According to LDA+SOC, Th2N2Se (P-3m1) has a calculated band gap of 1.12 eV.

At the HSE06 level, ordered Sr0.5Ca0.5SO4 (P-3m1) shows a calculated band gap of 7.14 eV.

According to PBEsol0, cubic VFeSb (+1% uniaxial deformation along [001]) has a calculated band gap of 2.02 eV.

According to r²SCAN, SnC3Si6 (Cm) has a calculated band gap of 0.00 eV.

At the HSE06 level, MoZn5 (Cmmm) shows a calculated band gap of 0.00 eV.

At the HSE06 level, Mn2CoZn (P4mm) (ε_biax = +1.5% in the (100) plane) shows a calculated band gap of 0.00 eV.

At the RS-DDH level, HfZr2TiO8 (P-42m) (+0.5% biaxial strain in the (100) plane) shows a calculated band gap of 5.41 eV.

At the rSCAN level, ordered AlSeCl0.5Br0.5 (Cm) (at the lattice parameters of Al2Te2ClBr) shows a calculated band gap of 3.30 eV.

At the LAK level, NbGe (P2_13) shows a calculated band gap of 0.00 eV.

At the PBEsol level, Y2IrCuC (P4/mmm) shows a calculated band gap of 0.00 eV.

At the PBE0 level, CaAlGeH (P3m1) shows a calculated band gap of 1.73 eV.

According to HSE06, Ca2ThS4 (Cmmm) has a calculated band gap of 3.34 eV.

Experiment gives LiO (P63/mmc) at ambient pressure an optical gap of 3.0 eV (powder, 295 K, UV/Vis diffuse reflectance). According to DD-r2SCANH, lithium peroxide (LiO) (C2/m) (under 1.5 GPa) has a calculated band gap of 7.13 eV.

At the LDA level, Sc4PtIr3 (I4/mmm) shows a calculated band gap of 0.00 eV.

At the HSE06 level, TaVN2 (P31m) (remark: doubtful) shows a calculated band gap of 0.28 eV.

At the AM05 level, LaLu2Cu (P4mm) shows a calculated band gap of 0.00 eV.

At the rVV10 level, HfMoNiSi2 (I-4m2) (at the lattice parameters of HfCoNiSi2) shows a calculated band gap of 0.00 eV.

At the DD-r2SCANH level, rubidium hexafluoroplatinate(IV) (Rb2PtF6) (Fm-3m) shows a calculated band gap of 8.56 eV.

At the HSE06 level, Cs3RbLi2P2 (Pm) (+3% uniaxial strain along [100], other dimensions held) shows a calculated band gap of 1.52 eV.

At the r²SCAN level, TiTaRuAl (Pmmm) shows a calculated band gap of 0.00 eV.

According to DD-r2SCANH, ordered Ga0.75Al0.25P0.25As0.75 (Pmm2) has a calculated band gap of 1.98 eV.

According to WC, HfZrAg (I4mm) has a calculated band gap of 0.00 eV.

At the DD-r2SCANH level, AlBN2 (P-4m2) (-0.75% biaxial strain in the (110) plane) shows a calculated band gap of 5.12 eV.

According to HSE06, TiV2MoO6 (R3) (-2.4% biaxial strain in the (11-20) plane) (remark: doubtful) has a calculated band gap of 1.13 eV.